magnesium zinc oxide MgZnO2 (C2/m), +3% [010] uniaxial strain
functional: r²SCAN
strain energy: 6.630 meV/atom
uniaxial stress σ (positive in tension): 7.256 GPa

Zn6SSe5 (Cm)
functional: PET-OMAD-S (machine-learned potential)
Voigt–Reuss–Hill shear modulus: 28.85 GPa
Young's modulus E in the Hill approximation: 75.35 GPa
VRH Poisson's ratio: 0.306
isotropic aggregate VP: 4.456 km s⁻¹
isotropic aggregate VS: 2.357 km s⁻¹
Debye temperature ΘD from the average sound velocity: 280.7 K

cerium hafnium oxide Ce3HfO8 (P4/mmm)
functional: LAK
calculated direct band gap: 2.201 eV

Hf2TaS5Se (Cm), +1.5% equibiaxial strain in (001)
functional: GGA-PBE
DOS within ~0.2 eV of EF: 0.298 states/eV per atom

W2Mo2S3Se5 (P3m1)
functional: GFN1-xTB (tight binding)
volume per atom: 18.4 A^3/atom

tungsten hafnium silicide WHfSi2 (Pmc2_1)
functional: GGA-PBEsol
E_f: -0.40 eV atom⁻¹

Ni-Pd-Al compound Ni3Pd3Al2 (R3m), under 20 GPa pressure
functional: GGA-PBEsol
DOS within ~0.2 eV of EF: 0.531 states/eV per atom

manganese zinc sulfide MnZnS2 (Cm), -1% equibiaxial strain in (010)
functional: GGA-PBEsol
longest Zn bond length in the first coordination shell: 2.321 Å
out-of-plane strain ε⊥ for the (010) orientation: 0.958 %

Al3As2P (P3m1)
functional: GGA-PBE
B0: 72 GPa

rutile titanium(IV) oxide, (001) in-plane biaxial strain of +2.4%, no out-of-plane cell relaxation
functional: GW (G0W0@PBEsol)
calculated direct band gap: 3.292 eV
lab value: unstrained TiO2 (rutile, P42/mnm): smallest direct gap = 3.2 eV

TiMoGe (P3m1)
functional: GGA-PBEsol
basal-plane ρλ: 16.33 10⁻¹⁶ Ω m²
ρλ product along [001]: 17.80 10⁻¹⁶ Ω m²

WSSe, sheet
functional: GGA-PBEsol
remark: doubtful
ionization potential: 5.82 eV

sodium copper selenide NaCuSe (P4/nmm)
functional: r²SCAN
volume per atom: 18.8 A^3/atom
lab value: volume = 19.11 Å³/atom (diffraction)

zinc-blende indium monoantimonide, +3% equibiaxial strain in (001)
functional: GGA-PBEsol
strain energy: 9.566 meV/atom
mean in-plane stress σ∥ (positive = tensile): 1.608 GPa

hafnium zirconium sulfide Hf3ZrS8 (I-42m)
functional: LDA
remark: doubtful: it includes the strain energy of another functional's geometry
E_f: -1.49 eV atom⁻¹

N-melilite La2Si3N4O3
functional: GGA-PBE
harmonic average of the effective mass of holes over crystal directions: 1.456 m₀
Voigt–Reuss–Hill shear modulus: 81.26 GPa
Young's modulus E in the Hill approximation: 206.3 GPa
elastic stiffness c11: 274.1 GPa
elastic stiffness c12: 110.8 GPa

InGaPAs (Pmm2)
functional: GGA-PBE
E_f: -0.29 eV atom⁻¹

Zr-Ta compound Zr2Ta3 (R-3m)
functional: PET-OMat-S (machine-learned potential)
elastic stiffness c44: 13.05 GPa

Ta2Zr3CN4 (I4/mmm)
functional: GGA-PBE
remark: doubtful: it includes the strain energy of another functional's geometry
E_f: -1.23 eV atom⁻¹

HgMg3S2Se2 (P3m1), -1% equibiaxial strain in (11-20)
functional: r²SCAN
out-of-plane strain ε⊥ for the (11-20) orientation: 1.082 %

MnFeCo3Ni3 (Pmmm)
functional: PET-OMat-S (machine-learned potential)
volume per atom: 11.1 A^3/atom

BaSrHfZrO6 (P4/nmm), +1.5% shear strain between [001] and [110]
functional: GGA-PBEsol
average nearest-neighbor distance ⟨dNN⟩: 2.225 Å
distance from zirconium to the closest atom in its first coordination shell: 2.052 Å
longest Zr bond length in the first coordination shell: 2.111 Å

potassium silver telluride K5AgTe3 (P-62m), under 1 GPa pressure
functional: GGA-PBEsol
unit-cell edge length a: 9.174 Å
c lattice constant: 4.762 Å
crystallographic density Dx: 3.283 g/cm³
average nearest-neighbor distance ⟨dNN⟩: 3.078 Å
distance from potassium to the closest atom in its first coordination shell: 3.239 Å
longest K bond length in the first coordination shell: 3.536 Å

HfSi5C3Ge3 (Pm)
functional: r²SCAN
remark: doubtful: it includes the strain energy of another functional's geometry
E_f: 0.25 eV atom⁻¹

tantalum tin selenide TaSnSe4 (P2/m)
functional: LDA
density of states at the Fermi level: 0.500 states/eV per atom

Y-Mg compound YMg2 (P6_3/mmc)
functional: r2SCAN+SOC
DOS within ~0.4 eV of EF: 0.927 states/eV per atom

barium iron hafnium oxide BaFe2HfO6 (P4/mmm)
functional: HSE
largest single-site spin moment (m_max): 3.889 μ_B

silver gold selenide AgAuSe (Cmcm)
functional: MS2
remark: doubtful: it includes the strain energy of another functional's geometry
E_f: 0.12 eV atom⁻¹

sodium metatantalate (R3c)
functional: r²SCAN
static dielectric constant: 90.6
lab value: NaTaO3 (Pnma): static permittivity = 113.8 (polycrystal, microwave measurement at 3.52 GHz)

Fe4Au2Ge2Si5 (C2/m)
functional: GGA-PBE
unit-cell edge length a: 12.90 Å
lattice parameter b: 3.692 Å
c lattice constant: 8.172 Å
cell angle beta (conventional cell): 106.6 degrees

chromium manganese oxide CrMnO4 (Cmmm)
functional: GGA-PBEsol
volume per atom: 9.2 A^3/atom
lab value: CrMnO4 (Cmcm): volume = 12.84 Å³/atom (298 K, diffraction)

titanium silver nitride Ti2AgN2 (P4mm), under 10 GPa pressure
functional: GGA-PBEsol
unit-cell edge length a: 3.875 Å
c lattice constant: 4.546 Å
crystallographic density Dx: 5.634 g/cm³
average nearest-neighbor distance ⟨dNN⟩: 1.990 Å
avg. 1NN shell distance (Ag site): 2.062 Å